At the DFT-r2SCAN level, Al$_{5}$PAs$_{2}$Sb$_{2}$ (space group Cm, No. 8) (+2.4% uniaxial strain along [001], other dimensions held) shows a calculated smallest valence-to-conduction band gap at the same k-point of 1.391 eV.

At the GW (G0W0 from PBEsol) level, TiGeO4 (space group Cmmm) (-1% biaxial strain in the (100) plane) shows a calculated smallest valence-to-conduction band gap at the same k-point of 2.898 eV.

According to DFT-HSE06, a 2D slab of zirconium diselenide (ZrSe$_{2}$) has a calculated smallest valence-to-conduction band gap at the same k-point of 1.875 eV.

At the DFT-PBEsol level, GeSiO$_{4}$ (space group F-43m, No. 216) (on the lattice of SnSiO4) shows a calculated smallest valence-to-conduction band gap at the same k-point of 1.746 eV.

According to HSE06@PBE, fluorite-type strontium fluoride (+2% biaxial strain in the (110) plane, other dimensions held) has a calculated smallest valence-to-conduction band gap at the same k-point of 8.933 eV.

At the DFT (LDA) level, LiNO3 (space group R-3c) shows a calculated smallest valence-to-conduction band gap at the same k-point of 3.276 eV.

At the DFT-PBE level, In$_{2}$Sc$_{3}$Al$_{3}$N$_{8}$ (space group Pm, No. 6) (on the lattice of In2Ga3Al3N8) shows a calculated smallest valence-to-conduction band gap at the same k-point of 1.755 eV.

According to DFT (LDA), trigonal tellurium (space group P3$_{1}$21, No. 152) (+0.75% shear strain between [1-100] and [11-20]) (remark: doubtful: the gap is so narrow that the bands may be crossed or inverted) has a calculated smallest valence-to-conduction band gap at the same k-point of 0.046 eV. In the lab, unstrained Te (P3221) shows a band gap of 0.33 eV.

According to HSE06+D3(BJ)-ATM, In$_{2}$GaAlO$_{6}$ (space group P-6m2, No. 187) (-3% uniaxial strain along [11-20]) has a calculated smallest valence-to-conduction band gap at the same k-point of 4.174 eV.

According to PBE0, hafnium titanate (HfTiO$_{4}$) (space group Pmmm, No. 47) (-1.5% uniaxial strain along [010]) has a calculated smallest valence-to-conduction band gap at the same k-point of 4.217 eV.

According to GW (G0W0 from PBE), BaSrHfTiO$_{6}$ (space group F-43m, No. 216) (-2.25% biaxial strain in the (001) plane, other dimensions held) has a calculated smallest valence-to-conduction band gap at the same k-point of 4.166 eV.

At the PBE0@PBE level, Pb$_{2}$TeSeO$_{6}$ (space group Pm, No. 6) (on the lattice of Ba2TeSeO6) shows a calculated smallest valence-to-conduction band gap at the same k-point of 4.338 eV.

At the DFT-r2SCAN level, Sc$_{3}$Al$_{2}$N$_{5}$ (space group R-3m, No. 166) shows a calculated smallest valence-to-conduction band gap at the same k-point of 1.974 eV.

According to AM05, Rb$_{4}$GaNbF$_{12}$ (space group P-3m1, No. 164) has a calculated smallest valence-to-conduction band gap at the same k-point of 3.333 eV.

At the GW (G0W0 from LDA) level, B3 zinc oxide (+3% uniaxial strain along [111], other dimensions held) shows a calculated smallest valence-to-conduction band gap at the same k-point of 2.017 eV. In the lab, unstrained ZnO (zinc blende, F-43m) shows a band gap of 3.27 eV.

At the WC level, CdBe$_{5}$Se$_{6}$ (space group P3m1, No. 156) shows a calculated smallest valence-to-conduction band gap at the same k-point of 1.406 eV.

According to HSE06@PBE, CdZn$_{3}$STe$_{3}$ (space group Pm, No. 6) (+1% biaxial strain in the (001) plane) has a calculated smallest valence-to-conduction band gap at the same k-point of 1.511 eV.

According to HSE06@PBE, normal spinel magnesium gallate (-2% biaxial strain in the (001) plane) has a calculated smallest valence-to-conduction band gap at the same k-point of 4.749 eV.

According to HSE06@PBE, Hf$_{3}$Zr$_{3}$N$_{4}$O$_{6}$ (space group Cm, No. 8) (+2% uniaxial strain along [010]) has a calculated smallest valence-to-conduction band gap at the same k-point of 4.406 eV.

At the DFT-PBE level, a 2D slab of HfSeTe (+1% biaxial strain in its plane) (remark: doubtful: the gap is so narrow that the bands may be crossed or inverted) shows a calculated smallest valence-to-conduction band gap at the same k-point of 0.794 eV.

At the DFT (LDA) level, BaPbZr$_{2}$O$_{6}$ (space group P4/mmm, No. 123) shows a calculated smallest valence-to-conduction band gap at the same k-point of 3.464 eV.

According to DFT-PBE, Pb$_{2}$TiSnO$_{6}$ (space group Fm-3m, No. 225) has a calculated smallest valence-to-conduction band gap at the same k-point of 2.525 eV.

At the DFT-r2SCAN level, zinc-blende ZnS (space group F-43m) shows a calculated smallest valence-to-conduction band gap at the same k-point of 2.569 eV. As measured, ZnS (F-43m) has a band gap of 3.68 eV (zinc blende, direct, bulk).

According to DFT-PBE, Ba2HgO3 (space group C2/c) has a calculated smallest valence-to-conduction band gap at the same k-point of 1.317 eV.

According to GLLB-SC, hafnium disulfide (HfS$_{2}$) (space group Fd-3m, No. 227) (+1% biaxial strain in the (111) plane) has a calculated smallest valence-to-conduction band gap at the same k-point of 1.663 eV.

According to r²SCAN+D4, Ga$_{2}$AlAs$_{3}$ (space group P3m1, No. 156) has a calculated smallest valence-to-conduction band gap at the same k-point of 1.318 eV.

At the GLLB-SC level, MgZnO2 (space group P4/mmm) (-1.5% biaxial strain in the (100) plane) shows a calculated smallest valence-to-conduction band gap at the same k-point of 4.144 eV. In experiments on MgZnO2 (alloy, P63mc), the band gap is 4.5 eV (film).

At the DFT-PBE level, Sr$_{2}$ZrHfO$_{6}$ (space group P4/mmm, No. 123) shows a calculated smallest valence-to-conduction band gap at the same k-point of 3.772 eV.

At the r²SCANh level, AlBN2 (space group P3m1) shows a calculated smallest valence-to-conduction band gap at the same k-point of 6.462 eV.

According to HSE06@PBE, Li$_{4}$BN$_{2}$Cl (space group P4/mmm, No. 123) has a calculated smallest valence-to-conduction band gap at the same k-point of 3.655 eV.

At the PBE0 level, antimony trisulfide (Sb$_{2}$S$_{3}$) (space group Pnma, No. 62) (-0.75% uniaxial strain along [010]) shows a calculated smallest valence-to-conduction band gap at the same k-point of 2.438 eV. As measured, unstrained Sb2S3 (Pnma) has a smallest direct gap of 1.72 eV (single crystal, optical absorption).

At the HSE06@PBE level, Ge$_{2}$SiN$_{4}$ (space group Imma, No. 74) shows a calculated smallest valence-to-conduction band gap at the same k-point of 3.484 eV.